Benchmark for scheelite LiYF4

C44: measured: 40.6 GPa (ultrasonic); 40.9 GPa (tetragonal, single crystal, 298 K) | calculated: vdW-DF3-opt2 38.3 GPa; vdW-DF-cx 34.5 GPa; r2SCAN 40.7 GPa; HSE06+D3 42 GPa; B3LYP 40.6 GPa; PBE 36.6 GPa; rVV10 39.5 GPa; HSE06 40.9 GPa; PBEsol 38.7 GPa; LDA 41.8 GPa; PBE0 41.1 GPa; vdW-DF2 37.8 GPa; r2SCAN+rVV10 41 GPa; r2SCAN0 43.4 GPa
Lattice constant a: measured: 5.175 Å (scheelite type); 5.16 Å (single crystal); 5.17 Å (single crystal); 5.167 Å (scheelite) | calculated: HSEsol 5.129 Å; r2SCAN+D4 5.146 Å; HSE06+D3 5.124 Å; PBE 5.231 Å; RPBE 5.316 Å; r2SCAN 5.158 Å; BEEF-vdW 5.252 Å; rev-vdW-DF2 5.185 Å; vdW-DF-cx 5.194 Å; PBE0 5.173 Å; PBEsol 5.162 Å; HSE06 5.176 Å; r2SCAN+D3 5.136 Å; LDA 5.063 Å